First-principles data

Task: estimate the r²SCAN result for Ag4Al3GaTe8 (Cm) (-1.5% uniaxial strain along [001]).
Answer: lattice parameter a 12.69 Å, lattice constant b 8.869 Å, length of lattice vector c 8.772 Å, density ρ 5.392 g/cm3, mean distance to the closest neighbouring atom 2.612 Å and min. Ag–1NN distance 2.731 Å

Task: estimate the r²SCAN result for rhombohedral Sn$_4$AuPt$_2$ (R$\bar{3}$m) ((0001) biaxial strain, ε = +1%).
Answer: lattice parameter a 4.445 Å, length of lattice vector c 27.49 Å, density ρ 11.25 g/cm3, mean distance to the closest neighbouring atom 2.766 Å, min. Sn–1NN distance 2.715 Å and longest Sn bond length in the first coordination shell 2.956 Å

Q: What does r²SCAN give for rhombohedral Nb$_4$Ti$_3$N$_7$ (R$\bar{3}$m)?
A: The lattice parameter a is 3.047 Å, the length of lattice vector c is 53.41 Å, the density ρ is 7.115 g/cm3, the mean distance to the closest neighbouring atom is 2.162 Å, the min. Ti–1NN distance is 2.120 Å and the longest Ti bond length in the first coordination shell is 2.138 Å.

Task: estimate the r²SCAN+D3(BJ) result for Pd3TeSSe4 (P3m1) (+1.5% biaxial strain in the (0001) plane).
Answer: lattice parameter a 3.831 Å, length of lattice vector c 14.30 Å, density ρ 7.265 g/cm3, mean distance to the closest neighbouring atom 2.539 Å, min. Pd–1NN distance 2.491 Å and longest Pd bond length in the first coordination shell 2.628 Å

Task: estimate the GGA-PBEsol result for rhombohedral Pb$_2$ScLiO$_6$ (R3).
Answer: lattice parameter a 5.465 Å, length of lattice vector c 14.57 Å, density ρ 7.435 g/cm3 and mean distance to the closest neighbouring atom 2.087 Å

Measurements on Mn2N (phase not stated) find a density of 6.51 g/cm³ (X-ray).
Task: estimate the GGA-PBEsol result for orthorhombic dimanganese nitride (Pbcn) (ferromagnetic order).
Answer: lattice parameter a 4.329 Å, lattice constant b 5.442 Å, length of lattice vector c 4.728 Å, density ρ 7.388 g/cm3 and mean distance to the closest neighbouring atom 1.890 Å

Q: What does HSE give for monoclinic PtI$_2$Br (C2/c) ((001) biaxial strain, ε = -1%)?
A: The lattice parameter a is 7.213 Å, the lattice constant b is 12.03 Å, the length of lattice vector c is 13.29 Å, the density ρ is 6.243 g/cm3, the mean distance to the closest neighbouring atom is 2.539 Å and the min. I–1NN distance is 2.610 Å.

Experimentally, unstrained Mg2GeO4 (orthorhombic, Pnma) has a density of 4.02 g/cm³.
Task: estimate the HSE result for tetragonal magnesium orthogermanate (I$\bar{4}$2d) ((001) biaxial strain, ε = -1.5%).
Answer: lattice parameter a 6.997 Å, length of lattice vector c 6.843 Å, density ρ 3.672 g/cm3, mean distance to the closest neighbouring atom 1.813 Å, min. Ge–1NN distance 1.753 Å and longest Ge bond length in the first coordination shell 1.753 Å

Task: estimate the r²SCAN result for orthorhombic SnCa$_3$F$_2$ (Cmcm) (P = 1 GPa).
Answer: lattice parameter a 8.928 Å, lattice constant b 11.53 Å, length of lattice vector c 5.243 Å, density ρ 3.408 g/cm3 and mean distance to the closest neighbouring atom 2.448 Å

Experiment gives C14H16Cl2N2O6 (P-1) a = 4.966, b = 7.477, c = 11.845 Å (single crystal, 180 K, single-crystal X-ray diffraction, on the paper's own axes).
Q: What does r²SCAN+D3(BJ) give for C14H16Cl2N2O6 (P-1) (at 4 GPa)?
A: The lattice parameter a is 4.706 Å, the lattice constant b is 6.559 Å, the length of lattice vector c is 11.42 Å, the density ρ is 1.978 g/cm3, the mean distance to the closest neighbouring atom is 1.161 Å and the min. N–1NN distance is 1.017 Å.

Task: estimate the HSE result for tetragonal ordered Mg$_{0.5}$Hg$_{0.5}$GeP$_2$ (I$\bar{4}$) (uniaxial strain ε = -2.4% along [001]).
Answer: lattice parameter a 5.777 Å, length of lattice vector c 10.51 Å, density ρ 4.678 g/cm3, mean distance to the closest neighbouring atom 2.378 Å, min. P–1NN distance 2.322 Å and longest P bond length in the first coordination shell 2.563 Å

Q: What does r²SCAN give for Zn4Hg3Se3Te4 (R3m) (+2% biaxial strain in the (0001) plane)?
A: The lattice parameter a is 4.404 Å, the length of lattice vector c is 74.07 Å, the density ρ is 6.449 g/cm3, the mean distance to the closest neighbouring atom is 2.632 Å, the min. Se–1NN distance is 2.452 Å and the longest Se bond length in the first coordination shell is 2.663 Å.

In the lab, BiO2 (C2/c) shows a = 12.367, b = 5.118, c = 5.567 Å (powder diffraction, on the paper's own axes).
Task: estimate the r²SCAN result for monoclinic bismuth dioxide (C2/c) ((001) biaxial strain, ε = +2%).
Answer: lattice parameter a 12.67 Å, lattice constant b 5.285 Å, length of lattice vector c 5.521 Å, density ρ 9.148 g/cm3, mean distance to the closest neighbouring atom 2.124 Å and min. Bi–1NN distance 2.110 Å

Task: estimate the r²SCAN result for Mg2Al (C2/c).
Answer: lattice parameter a 9.066 Å, lattice constant b 5.274 Å, length of lattice vector c 5.948 Å, density ρ 2.093 g/cm3, mean distance to the closest neighbouring atom 2.997 Å and interaxial angle β in the conventional cell 122.5 degrees

Q: What does HSE give for Cu2Ga4S6IBr (P1) (at 3 GPa)?
A: The lattice parameter a is 6.463 Å, the lattice constant b is 7.337 Å, the length of lattice vector c is 7.568 Å, the density ρ is 4.502 g/cm3, the mean distance to the closest neighbouring atom is 2.283 Å and the min. Ga–1NN distance is 2.249 Å.

Q: What does r²SCAN give for orthorhombic Ir$_4$Nb$_3$HfCa$_2$ (C222) (P = 6 GPa)?
A: The lattice parameter a is 6.241 Å, the lattice constant b is 10.35 Å, the length of lattice vector c is 6.242 Å, the density ρ is 10.76 g/cm3, the mean distance to the closest neighbouring atom is 2.705 Å and the min. Hf–1NN distance is 2.618 Å.

Experiment gives Al3Pu (Pm-3m) a = 4.262 Å (Cu3Au type) and a density of 6.862 g/cm³ (cubic, form stable above 1483 K, X-ray density).
Q: What does GGA-PBEsol give for cubic Al$_3$Pu (Pm$\bar{3}$m)?
A: The lattice parameter a is 4.208 Å, the density ρ is 7.245 g/cm3 and the mean distance to the closest neighbouring atom is 2.975 Å.

Task: estimate the r²SCAN result for cubic Ni$_5$Nb (F$\bar{4}$3m).
Answer: lattice parameter a 6.528 Å, density ρ 9.226 g/cm3, mean distance to the closest neighbouring atom 2.433 Å, min. Nb–1NN distance 2.707 Å and longest Nb bond length in the first coordination shell 2.827 Å

Q: What does HSE give for rhombohedral SnGa$_2$ZnO$_6$ (R3) (uniaxial strain ε = +1% along [11$\bar{2}$0])?
A: The lattice parameter a is 5.134 Å, the length of lattice vector c is 13.73 Å, the density ρ is 6.623 g/cm3, the mean distance to the closest neighbouring atom is 1.952 Å, the min. Zn–1NN distance is 2.026 Å and the longest Zn bond length in the first coordination shell is 2.278 Å.

Experiment gives AgC4N3 (Ima2) a = 8.064, b = 9.777, c = 6.279 Å (single crystal, 100 K, single-crystal X-ray diffraction, on the paper's own axes).
Task: estimate the rev-vdW-DF2 result for orthorhombic silver tricyanomethanide (Ima2) (P = 2 GPa).
Answer: lattice parameter a 7.844 Å, lattice constant b 8.922 Å, length of lattice vector c 6.421 Å, density ρ 2.925 g/cm3, mean distance to the closest neighbouring atom 1.312 Å and min. N–1NN distance 1.168 Å

When C6H8N2O2 (P21/c) is measured, a = 3.997, b = 8.918, c = 8.925 Å (single crystal, 173 K, single-crystal X-ray diffraction, on the paper's own axes).
Task: estimate the HSE06+D3 result for C6H8N2O2 (P21/c) (+1% biaxial strain in the (010) plane).
Answer: lattice parameter a 4.131 Å, lattice constant b 8.837 Å, length of lattice vector c 8.872 Å, density ρ 1.474 g/cm3, mean distance to the closest neighbouring atom 1.162 Å and min. O–1NN distance 1.286 Å

Q: What does r²SCAN give for tetragonal Ti$_2$YN$_3$ (I4/mmm) ((001) biaxial strain, ε = +1%)?
A: The lattice parameter a is 3.224 Å, the length of lattice vector c is 13.24 Å, the density ρ is 5.468 g/cm3, the mean distance to the closest neighbouring atom is 2.093 Å, the min. Y–1NN distance is 2.280 Å and the longest Y bond length in the first coordination shell is 2.339 Å.

Task: estimate the HSE result for monoclinic scandium dioxide (C2/m) ((001) biaxial strain, ε = -1.2%).
Answer: lattice parameter a 6.474 Å, lattice constant b 3.323 Å, length of lattice vector c 5.809 Å, density ρ 4.111 g/cm3, mean distance to the closest neighbouring atom 1.866 Å and min. O–1NN distance 1.420 Å

Task: estimate the GGA-PBEsol result for Sc4CoAg3 (P4/mmm) (+3.6% uniaxial strain along [001]).
Answer: lattice parameter a 3.173 Å, length of lattice vector c 14.48 Å, density ρ 6.407 g/cm3, mean distance to the closest neighbouring atom 2.850 Å, min. Co–1NN distance 2.704 Å and longest Co bond length in the first coordination shell 2.704 Å